Simulation summary

Task: estimate the r2SCAN result for Ta₃Mo intermetallic [Cmmm, orthorhombic].
Answer: electrical resistivity at 300 K 13.6 uOhm cm

Q: What does HSE06 give for InSn [P21/m]?
A: The calculated band gap is 0.00 eV.
In experiments on InSn (phase not stated), the band gap is 0 eV (a metal, no gap).

Q: What does LDA give for Y3GaO6 [Cmc21] (at 12 GPa)?
A: The calculated band gap is 3.79 eV.
Experimentally, Y3GaO6 (Cmc21) at ambient pressure has a band gap of 5.49 eV (powder, UV-visible absorption).

Q: What does r2SCAN+D3(BJ)-ATM give for the strontium tantalum vanadium oxide Sr₃TaVO₈ [R3m, rhombohedral]?
A: The lowest optical phonon frequency at Γ (imaginary shown as negative) is -134.3 cm-1, the average ε∞ is 3.474, the n∞ (orientational average) is 1.864 and the linear birefringence (e-ray index minus o-ray index) is 0.026.

Task: estimate the r2SCAN+D3(BJ)-ATM result for the sodium nitride NaN₃ [I4/mcm, tetragonal].
Answer: harmonic average of the effective mass of holes over crystal directions 1.471 m_0

Q: What does r2SCAN give for the lithium calcium scandium fluoride LiCaScF₆ [P3, trigonal]?
A: The bulk modulus is 96 GPa.

Q: What does PET-OMat-S (machine-learned potential) give for In3PSb2 [Imm2] (remark: without LO-TO splitting)?
A: The highest phonon wavenumber at q = 0 (without LO–TO splitting) is 285 cm-1.

Task: estimate the rev-vdW-DF2 result for ordered Ba₀.₂₅Sr₀.₇₅O [Cmmm, orthorhombic].
Answer: mean atomic volume 18.2 Å^3/atom

Q: What does HISS+SOC give for the silver gallium silicide AgGaSi₅ [P4/mmm, tetragonal]?
A: The calculated band gap is 0.00 eV.

Task: estimate the r2SCAN result for the niobium vanadium nitride Nb₄VN₅ [Amm2, orthorhombic].
Answer: DOS within ~0.2 eV of EF 0.111 states/eV per atom

Q: What does WC give for Pt2MgGa [P4/mmm]?
A: The mean atomic volume is 15.2 Å^3/atom.

Task: estimate the r2SCAN result for Ti₆HfNb₂In₃ intermetallic [Cmmm, orthorhombic] (-1.2% biaxial strain in the (001) plane).
Answer: lowest optical phonon frequency at Γ (imaginary shown as negative) 38.71 cm-1

Q: What does PET-MAD-S 1.6 (machine-learned potential) give for Ta₈CuRuRh₂ intermetallic [I4/mmm, tetragonal]?
A: The ΔHf is -0.22 eV/atom.

Task: estimate the BLYP+D3 result for hexagonal HgO (remark: without LO-TO splitting).
Answer: highest phonon wavenumber at q = 0 (without LO–TO splitting) 498 cm-1

Q: What does DD-PBE0 give for SnSi3Ge6 [Cm] (at 8 GPa)?
A: The calculated band gap is 0.57 eV.

Task: estimate the LDA result for TeSe3O8 [Pm] (remark: doubtful: it includes the strain energy of another functional's geometry).
Answer: enthalpy of mixing ΔH_mix from the Pmc21 end members SeO₂ and TeO₂ -0.427 meV per atom

Task: estimate the BLYP result for the manganese zinc carbide Mn₃ZnC [Pm3̄m, cubic] (+1.2% biaxial strain in the (110) plane).
Answer: magnetic moment 1.42 Bohr magnetons per atom
Measurements on unstrained Mn3ZnC (cubic perovskite, Pm-3m) find a saturation moment per atom of 0.942 μB (ferromagnetic cubic phase, extrapolated from 231 K).

Q: What does SCAN+rVV10 give for ScTa₂Ga₄ intermetallic [I4/mmm, tetragonal]?
A: The DOS within ~0.2 eV of EF is 0.353 states/eV per atom.

Task: estimate the HSE06 result for AgCuTlInTe4 [I-4] (remark: doubtful: the gap is so narrow that the bands may be inverted).
Answer: CBM effective mass 0.03 m_0

Q: What does vdW-DF give for CuPtAl2 [Cmmm] (on the lattice of IrPtAl2)?
A: The DOS within ~0.2 eV of EF is 0.266 states/eV per atom and the mean magnitude of the group velocity on the Fermi surface is 8.463 10⁵ m/s.

Task: estimate the WC result for NaK₂H₂F [Cm, monoclinic] (remark: doubtful: it includes the strain energy of another functional's geometry).
Answer: ΔHf -1.01 eV/atom

Task: estimate the PET-OMAD-S (machine-learned potential) result for Cu2Hg2In2TeS5 [P1].
Answer: mean atomic volume 23.6 Å^3/atom

Q: What does AM05 give for BaPt₂Zn₂ intermetallic [I4/mmm, tetragonal] (at 3 GPa)?
A: The calculated band gap is 0.00 eV.

Task: estimate the HSE06 result for ordered MgZn₀.₂₅Cd₀.₇₅In [P4̄3m, cubic].
Answer: calculated band gap 0.00 eV

Q: What does r2SCAN give for the barium vanadium nickel phosphide BaVNiP₂ [I4̄m2, tetragonal]?
A: The ΔHf is -1.04 eV/atom.

Task: estimate the LDA result for the tin oxide Sn₃O₄ [P2₁/c, monoclinic] (+1% uniaxial strain along [001]).
Answer: calculated direct gap Eg,dir 2.080 eV

Q: What does PET-OMat-S (machine-learned potential) give for ordered Ga₀.₂Al₀.₈N [Immm, orthorhombic] (+3% uniaxial strain along [010])?
A: The orientation-averaged phonon thermal conductivity at 300 K is 16.82 W/m-K and the κl,avg (300 K, no isotope scattering) is 16.89 W/m-K.

Task: estimate the N12 result for the hafnium niobium tungsten carbide HfNbWC₂ [R3m, rhombohedral].
Answer: mean atomic volume 12.6 Å^3/atom

Q: What does rVV10 give for SnZrS₂Se₂ [Pm, monoclinic]?
A: The mean atomic volume is 25.6 Å^3/atom.

Q: What does PBEsol give for the copper arsenide Cu₃As [Pm3̄m, cubic]?
A: The mean atomic volume is 22.9 Å^3/atom.
In the lab, Cu3As (P-3c1) shows a volume of 13.48 Å³/atom (diffraction).

Task: estimate the r2SCAN result for ordered Hf₀.₅Zr₀.₅MnFeP₂ [C222, orthorhombic].
Answer: mean atomic volume 12.8 Å^3/atom

Q: What does LDA give for Bi2Te3-type In₂Te₃?
A: The mean atomic volume is 29.3 Å^3/atom.
As measured, In2Te3 (F-43m) has a volume of 35.18 Å³/atom (diffraction).